| crystal | symmetry | case | method | cell volume per atom [Å³/atom] | experiment |
|---|---|---|---|---|---|
| Ag$_{2}$PS$_{3}$ | P312, #149 | - | r2SCAN+rVV10 | 21.5 | Ag2PS3 (P212121): volume 20.21 Å³/atom (diffraction) |
| YPt2In | P63/mmc | - | HSE06 | 20.2 | - |
| Sc2(BO3)F3 | R32 | - | HSE06 | 11.3 | - |
| ordered VSb$_{0.5}$P$_{0.5}$ | Cmcm, #63 | - | r2SCAN | 17.1 | - |
| NaFe$_{2}$F$_{6}$ | P4$_{2}$nm, #102 | - | r2SCAN+U | 12.4 | - |
| CsSrCl$_{3}$ | Imma, #74 | - | PBE | 36.7 | - |
| Cs$_{2}$CoBrF$_{3}$ | P$\bar{3}$m1, #164 | - | r2SCAN | 27.0 | - |
| RbK2O3N | I4cm, #108 | - | r2SCAN | 20.4 | - |
| YCrO$_{2}$S | Imma, #74 | - | r2SCAN | 13.8 | - |
| UNi3S4 | Pm-3n, no. 223 | NSP calculation | r2SCAN | 15.6 | - |
| Sr$_{2}$CuRuO$_{6}$ | I4/m, #87 | - | r2SCAN | 11.9 | - |
| Mn$_{3}$GeC | Pm$\bar{3}$m, #221 | spin-restricted | r2SCAN | 10.5 | Mn3GeC (I4/mcm): volume 11.68 Å³/atom (diffraction) |